ScSnTe [P4/nmm], at 2 GPa by DFT-LDA (remark: without LO-TO splitting) → highest-frequency Γ mode without LO–TO splitting 214 cm^-1
Ti4PAsBiSb [P2/m], +1.5% biaxial strain in the (001) plane by MACE-MPA-0 (machine-learned potential) (remark: without LO-TO splitting) → highest-frequency Γ mode without LO–TO splitting 383 cm^-1
tetragonal Na₂GeN₂ [I4/mmm], -0.75% biaxial strain parallel to (100) by HSEsol (remark: without LO-TO splitting) → highest-frequency Γ mode without LO–TO splitting 1020 cm^-1
tetragonal Ti₅CuAl₄ [P4/mmm] by EAM (force field) (remark: without LO-TO splitting) → highest-frequency Γ mode without LO–TO splitting 288 cm^-1
LaPtSn2Si [I4mm] by PET-OMat-S (machine-learned potential) (remark: without LO-TO splitting) → highest-frequency Γ mode without LO–TO splitting 371 cm^-1
orthorhombic Ag₂CdPbS₂Se₂ [Fmm2] by r2SCAN meta-GGA (remark: without LO-TO splitting) → highest-frequency Γ mode without LO–TO splitting 267 cm^-1
tetragonal Li₂CdI₄ [P4̄2m], -1.2% biaxial strain parallel to (001) by DFT (PBEsol) (remark: without LO-TO splitting) → highest-frequency Γ mode without LO–TO splitting 319 cm^-1
orthorhombic InSi [Cmcm] by DFT (PBEsol) (remark: without LO-TO splitting) → highest-frequency Γ mode without LO–TO splitting 280 cm^-1
tetragonal AuAlSe₂ [I4̄2d] by MACE-MPA-0 (machine-learned potential) (remark: without LO-TO splitting) → highest-frequency Γ mode without LO–TO splitting 322 cm^-1
TaCu2 [Immm] by HSE06 hybrid DFT (remark: without LO-TO splitting) → highest-frequency Γ mode without LO–TO splitting 213 cm^-1
tetragonal Y₄Ga₂N [I4/mmm] by PET-MAD-S 1.6 (machine-learned potential) (remark: without LO-TO splitting) → highest-frequency Γ mode without LO–TO splitting 447 cm^-1
hexagonal ZrNbAlC [P6₃mc] by SevenNet-0 (machine-learned potential) (remark: without LO-TO splitting) → highest-frequency Γ mode without LO–TO splitting 532 cm^-1
monoclinic Ba₂YZrO₆ [C2/m] by MACE-MPA-0 (machine-learned potential) (remark: without LO-TO splitting) → highest-frequency Γ mode without LO–TO splitting 664 cm^-1
orthorhombic scandium monogermanide [Cmcm], [001]–[100] shear strain: +4.5% by HSE06 hybrid DFT (remark: without LO-TO splitting) → highest-frequency Γ mode without LO–TO splitting 293 cm^-1
B19 WIr, +1.5% biaxial strain parallel to (100) by optB88-vdW (remark: without LO-TO splitting) → highest-frequency Γ mode without LO–TO splitting 177 cm^-1
Zr4Si2CN [P-3m1] by PET-OMat-S (machine-learned potential) (remark: without LO-TO splitting) → highest-frequency Γ mode without LO–TO splitting 568 cm^-1
tetragonal SrPtGe₃ [I4mm] by r2SCAN meta-GGA (remark: without LO-TO splitting) → highest-frequency Γ mode without LO–TO splitting 229 cm^-1
CdI2-type silicon(IV) sulfide, -0.5% strain applied along the [112̄0] axis by r2SCAN+D3(BJ) (remark: without LO-TO splitting) → highest-frequency Γ mode without LO–TO splitting 581 cm^-1; vs experimental value: unstrained SiS2 (bulk chain structure of edge-sharing tetrahedra, Ibam): highest zone-centre phonon = 630 cm⁻¹ (Raman)
rhombohedral Cd₂Sc₃InO₈ [R3̄m] by r2SCAN meta-GGA (remark: without LO-TO splitting) → highest-frequency Γ mode without LO–TO splitting 628 cm^-1
stannite Cu₂HgSiTe₄ [I4̄2m], +3% biaxial strain in (110), no Poisson relaxation by PET-MAD-S 1.6+D3(BJ) (machine-learned potential) (remark: without LO-TO splitting) → highest-frequency Γ mode without LO–TO splitting 325 cm^-1
monoclinic Si₄GeSn₃ [Cm], -3% strain applied along the [100] axis by DFT (PBEsol) (remark: without LO-TO splitting) → highest-frequency Γ mode without LO–TO splitting 424 cm^-1
Hf2ZnN [P63/mmc] by DFT (PBEsol) (remark: without LO-TO splitting) → highest-frequency Γ mode without LO–TO splitting 556 cm^-1
GdSnO [P4/nmm] by r2SCAN meta-GGA (remark: without LO-TO splitting) → highest-frequency Γ mode without LO–TO splitting 490 cm^-1
rhombohedral strontium hexafluoroplumbate(IV) [R3̄] by r2SCAN meta-GGA (remark: without LO-TO splitting) → highest-frequency Γ mode without LO–TO splitting 520 cm^-1
monoclinic YScC [P2/m], +2.4% strain applied along the [010] axis by HSE06 hybrid DFT (remark: without LO-TO splitting) → highest-frequency Γ mode without LO–TO splitting 550 cm^-1
hexagonal Tl₂Ag₂SeTe [P6̄m2] by AM05 (remark: without LO-TO splitting) → highest-frequency Γ mode without LO–TO splitting 174 cm^-1
monoclinic Sr₆S₅Se [C2/m] by r2SCAN+D3(BJ)-ATM (remark: without LO-TO splitting) → highest-frequency Γ mode without LO–TO splitting 245 cm^-1
rhombohedral Ba₂AsPS₆ [R3] by r2SCAN+D3(BJ) (remark: without LO-TO splitting) → highest-frequency Γ mode without LO–TO splitting 618 cm^-1
cubic NiAgAl₂ [Fm3̄m] by HSE06 hybrid DFT (remark: without LO-TO splitting) → highest-frequency Γ mode without LO–TO splitting 273 cm^-1
orthorhombic Al₂In₂PAsSb₂ [Fmm2], +2% strain applied along the [100] axis by DFT (PBEsol) (remark: without LO-TO splitting) → highest-frequency Γ mode without LO–TO splitting 349 cm^-1
orthorhombic Be₂Cd₂STe₃ [Pmm2], lattice parameters set to Be₂Hg₂STe₃ values by BLYP+D4 (remark: without LO-TO splitting) → highest-frequency Γ mode without LO–TO splitting 489 cm^-1
rhombohedral HfZr₃Cl₈ [R3m] by SevenNet-0+D3(BJ) (machine-learned potential) (remark: without LO-TO splitting) → highest-frequency Γ mode without LO–TO splitting 274 cm^-1